Computed values

Formula	Symmetry	Case	Theory	Remark	ε$_s$	measured
AlPO4	I-4	-1% biaxial strain in the (001) plane	PBEsol	-	3.9	unstrained AlPO4 (phase not stated): static permittivity 3 (microwave dielectric ceramic)
cubic aluminum nitride	F$\bar{4}$3m, #216	+2% (111) biaxial strain, out-of-plane dimension fixed	PW91	-	9.0	AlN (F-43m): static permittivity 8.07 (film, from the ellipsometric dielectric function)
CaS	Fm-3m	on the lattice of CaSe	PBEsol	-	15.9	unstrained CaS (Fm-3m): static permittivity 9.3
ordered NaSbTe$_{0.5}$Se$_{1.5}$	Pm, #6	ε$_{biax}$ = -1% in the (001) plane	PBEsol	doubtful	51.9	-
K2MgH4	I4/mmm	-	AM05	-	8.0	-
Pb2ZrTiO6	Pmm2	-	PBE	-	144.9	PbZr0.5Ti0.5O3 (alloy): static permittivity 625 (bulk ceramic)
ordered Mg$_{0.5}$Zn$_{0.5}$H$_2$O$_2$	P2/m, #10	ε$_{biax}$ = -2.4% in the (100) plane	PBE+D3(BJ)	-	8.5	-
ordered W$_{0.5}$Mo$_{0.5}$S$_{1.5}$Se$_{0.5}$	P3m1, #156	-	PBE+D3(BJ)	doubtful	12.9	-
GeTiO$_4$	P$\bar{4}$2$_1$m, #113	-	PBEsol	-	142.2	-
ZnTe	F-43m	-1.6% uniaxial strain along [001]	PBE	doubtful	12.0	unstrained ZnTe (F-43m): static permittivity 10.1 (300 K)
KAlF4	Cmmm	-	PBEsol	-	5.2	-
AlBN$_2$	P$\bar{4}$m2, #115	sheared by +3.6% between the [100] and [001] axes	PBEsol	-	10.3	-
La2PbSnO6	R-3	-	PBEsol	-	26.2	-
zincblende gallium nitride	F$\bar{4}$3m, #216	under uniaxial strain of +0.75% in the [001] direction	PBE	-	11.1	unstrained GaN (zincblende, F-43m): static permittivity 9.3
TiSiC2	P3m1	-	PBEsol	-	19.6	-
ordered CsCl$_{0.5}$Br$_{0.5}$	R$\bar{3}$m, #166	-	r²SCAN	-	5.3	-
LaLuO$_3$ (lanthanum lutetium oxide)	P3m1, #156	-	PBE	-	23.5	LaLuO3 (perovskite, Pnma): static permittivity 22 (single crystal)
ordered Ge$_{0.125}$Si$_{0.875}$C	Pm, #6	lattice fixed to that of SnSi$_7$C$_8$	PBEsol	-	10.9	-
SiO2	P1	-	PBEsol	-	3.4	SiO2 (amorphous, fused quartz): static permittivity 3.78 (at 1 kHz)
Pb2HfTiO6	P4mm	started as P4mm	PBE	-	106.7	-
ordered Ga$_{0.25}$Al$_{0.75}$N	P$\bar{4}$3m, #215	-	PBE	-	9.1	-
zincblende zinc sulfide	F$\bar{4}$3m, #216	-	PBE	-	9.3	static permittivity 7.9 (sphalerite, at radio frequency)
Pb$_2$SnTiO$_6$	P4mm, #99	-	PBE	-	57.9	Pb2SnTiO6 (alloy, P4mm): static permittivity 941 (298 K, capacitance bridge)
ordered Sn$_{0.5}$Si$_{0.5}$O$_2$	Cmmm, #65	ε$_{biax}$ = -1.6% in the (100) plane	LDA	-	11.4	-
Y$_2$O$_3$ (yttrium oxide)	Pbcn, #60	lattice fixed to that of In$_2$O$_3$	PBE	-	17.3	unstrained Y2O3 (cubic, Ia-3): static permittivity 15
scheelite-type zirconium germanate	-	-	PBEsol	-	18.7	-
perovskite AgMgF$_3$	-	-	PBE	doubtful	25.5	-
ordered AlSb$_{0.25}$As$_{0.75}$	P$\bar{4}$3m, #215	-	r²SCAN	doubtful	10.7	-
ordered Ge$_{0.5}$Si$_{0.5}$O$_2$	Cmmm, #65	under uniaxial strain of -2.4% in the [100] direction	PBE	-	13.0	-
tetragonal lead titanate	P4mm, #99	P = 8 GPa	PBE	doubtful	240.5	PbTiO3 (perovskite, P4mm) at ambient pressure: static permittivity 200 (approximate value)
antifluorite sodium oxide	-	-	r²SCAN	-	6.5	static permittivity 15 (at 450 MHz)
ordered InGa$_{0.5}$Al$_{0.5}$O$_3$	P$\bar{6}$m2, #187	ε$_{biax}$ = +0.5% in the (0001) plane	PBE	-	12.1	-